Simulation summary

Task: estimate the BEEF-vdW result for L12 FeNi3.
Answer: lattice constant a 3.570 Å
In the lab, FeNi3 (Pm-3m) shows a = 3.552 Å (ordered Cu3Au type).

Task: estimate the r2SCAN+rVV10 result for CdGeP2 chalcopyrite.
Answer: lattice constant a 5.740 Å and lattice constant c 10.788 Å
In the lab, CdGeP2 (I-42d) shows a = 5.741, c = 10.775 Å.

Task: estimate the r2SCAN result for fct FePt.
Answer: lattice constant a 2.740 Å and lattice constant c 3.722 Å
Experimentally, it has a = 2.72, c = 3.72 Å (tetragonal, primitive tetragonal cell, X-ray powder diffraction).

Q: What does HSE06 give for Na2In2GeS6 (Cc, monoclinic)?
A: The lattice constant a is 12.192 Å, the lattice constant b is 7.991 Å, the lattice constant c is 12.436 Å and the cell angle β is 108.45 degrees.
In experiments on it, a = 12.165, b = 7.821, c = 12.236 Å (single crystal, 293 K, single-crystal X-ray diffraction, on the paper's own axes).

Q: What does LAK give for alpha-Sm?
A: The lattice constant a is 3.770 Å and the lattice constant c is 27.114 Å.
As measured, Sm (R-3m) has a = 3.621, c = 26.25 Å (Sm type, rhombohedral (hexagonal axes), single crystal, Weissenberg and precession X-ray).

Q: What does vdW-DF2 give for orthorhombic Ta3N5?
A: The lattice constant a is 3.934 Å, the lattice constant b is 10.502 Å and the lattice constant c is 10.559 Å.
Experiment gives Ta3N5 (Cmcm) a = 3.886, b = 10.212, c = 10.262 Å (diffraction, on the paper's own axes).

Q: What does revPBE give for GdScO3 (Pnma)?
A: The lattice constant a is 5.804 Å, the lattice constant b is 8.086 Å and the lattice constant c is 5.544 Å.
Measurements on it find a = 5.745, b = 7.931, c = 5.481 Å (orthorhombic perovskite, Pnma setting, powder X-ray diffraction, on the paper's own axes).

Q: What does HSEsol give for Heusler Ni2TiGa (Fm-3m, cubic)?
A: The lattice constant a is 5.779 Å.
Experimentally, it has a = 5.88 Å (diffraction).

Task: estimate the r2SCAN0 result for InSb2Se4Br (C2/m, monoclinic).
Answer: lattice constant a 21.326 Å, lattice constant b 3.988 Å, lattice constant c 12.354 Å and cell angle β 119.43 degrees
When it is measured, a = 20.772, b = 4.002, c = 11.939 Å (293 K, X-ray diffraction, on the paper's own axes).

Q: What does revPBE give for α-Li3N?
A: The lattice constant a is 3.678 Å and the lattice constant c is 3.904 Å.
In experiments on it, a = 3.66, c = 3.89 Å (P6/mmm).

Task: estimate the revPBE result for CaI2 (P-3m1, trigonal) (remark: it relaxed far from the starting structure).
Answer: lattice constant a 4.634 Å and lattice constant c 9.402 Å
In experiments on CaI2 (P-3m1), a = 4.48, c = 6.96 Å (diffraction).

Task: estimate the optB88-vdW result for spinel MgCr2O4.
Answer: lattice constant a 8.361 Å
In experiments on it, a = 8.32 Å (cubic spinel, 20 K, synchrotron x-ray powder diffraction).

Q: What does BEEF-vdW give for alpha-Cd3P2?
A: The lattice constant a is 8.922 Å and the lattice constant c is 12.542 Å.
In the lab, it shows a = 8.754, c = 12.267 Å (diffraction).

Q: What does PBEsol give for Ag3CuS2 (I4_1/amd, tetragonal)?
A: The lattice constant a is 8.182 Å and the lattice constant c is 12.265 Å.
As measured, it has a = 8.671, c = 11.757 Å (jalpaite, 298 K).

Q: What does r2SCAN+D4 give for HoB2 (P6/mmm)?
A: The lattice constant a is 3.270 Å and the lattice constant c is 3.812 Å.
In the lab, it shows a = 3.281, c = 3.813 Å (AlB2 type, polycrystal, X-ray diffraction).

Task: estimate the r2SCAN+D3 result for rocksalt PbSe (Fm-3m, cubic).
Answer: lattice constant a 6.140 Å
When it is measured, a = 6.14 Å (rock salt, 298 K).

Task: estimate the LDA result for sanbornite (BaSi2O5).
Answer: lattice constant a 13.305 Å, lattice constant b 7.592 Å and lattice constant c 4.553 Å
In experiments on it, a = 13.538, b = 7.696, c = 4.636 Å (powder XRD, on the paper's own axes).

Task: estimate the HSEsol result for Heusler Co2TiSi.
Answer: lattice constant a 5.677 Å
Experimentally, Co2TiSi (Fm-3m) has a = 5.743 Å.

Task: estimate the PBE+D3 result for EuCdGeSe4 (Ama2).
Answer: lattice constant a 10.583 Å, lattice constant b 10.416 Å and lattice constant c 6.682 Å
When it is measured, a = 10.752, b = 10.627, c = 6.674 Å (293 K, X-ray diffraction, on the paper's own axes).

Q: What does r2SCAN give for Cr23C6 (Fm-3m, cubic)?
A: The lattice constant a is 10.657 Å.
Measurements on it find a = 10.659 Å (complex fcc).

Q: What does PBEsol give for chalcopyrite AgAlSe2?
A: The lattice constant a is 5.913 Å and the lattice constant c is 11.020 Å.
Experimentally, it has a = 5.95, c = 10.75 Å (chalcopyrite).

Task: estimate the vdW-DF-cx result for GdPd3 (Pm-3m).
Answer: lattice constant a 4.083 Å
Experimentally, it has a = 4.092 Å (cubic AuCu3 type, 300 K, powder X-ray diffraction).

Q: What does MS2 give for NH4Cl (P-43m, cubic)?
A: The lattice constant a is 3.839 Å.

Q: What does PBEsol give for Na2CdGe2Se6 (Cc, monoclinic)?
A: The lattice constant a is 7.581 Å, the lattice constant b is 13.224 Å, the lattice constant c is 12.091 Å and the cell angle β is 98.81 degrees.

Q: What does revPBE give for CaWO4 (I41/a)?
A: The lattice constant a is 5.367 Å and the lattice constant c is 11.717 Å.
In the lab, it shows a = 5.25, c = 11.39 Å (scheelite).

Task: estimate the optB88-vdW result for PdCrO2 (R-3m, rhombohedral).
Answer: lattice constant a 2.914 Å and lattice constant c 18.361 Å
In experiments on it, a = 2.923, c = 18.093 Å (delafossite, 300 K, hexagonal setting, synchrotron X-ray powder diffraction).

Task: estimate the r2SCANh result for beryl (Be3Al2Si6O18).
Answer: lattice constant a 9.194 Å and lattice constant c 9.193 Å
Experimentally, it has a = 9.215, c = 9.192 Å (beryl, 298 K, X-ray diffraction).

Task: estimate the SCAN result for wurtzite ZnS (P63mc).
Answer: lattice constant a 3.794 Å and lattice constant c 6.227 Å
In the lab, it shows a = 3.82, c = 6.26 Å (wurtzite 2H, synthetic).

Task: estimate the r2SCANh result for beta-Ag8SnSe6 (remark: it relaxed far from the starting structure).
Answer: lattice constant a 8.030 Å, lattice constant b 7.854 Å and lattice constant c 11.044 Å
Experimentally, Ag8SnSe6 (Pmn21) has a = 11.07 Å (β', 298 K, on the paper's own axes).

Q: What does HSE06+D3 give for ScAu2 (I4/mmm, tetragonal)?
A: The lattice constant a is 3.468 Å and the lattice constant c is 8.669 Å.
In the lab, it shows a = 3.508, c = 8.725 Å (MoSi2 type).

Task: estimate the BLYP result for FeV2O4 (Fd-3m).
Answer: lattice constant a 8.506 Å
In the lab, it shows a = 8.454 Å (cubic spinel, 298 K).

Q: What does PBEsol give for K2WO4 (C2/m, monoclinic)?
A: The lattice constant a is 12.323 Å, the lattice constant b is 6.101 Å, the lattice constant c is 7.519 Å and the cell angle β is 115.96 degrees.
Experiment gives it a = 12.39, b = 6.105, c = 7.56 Å (crystal structure determination, on the paper's own axes).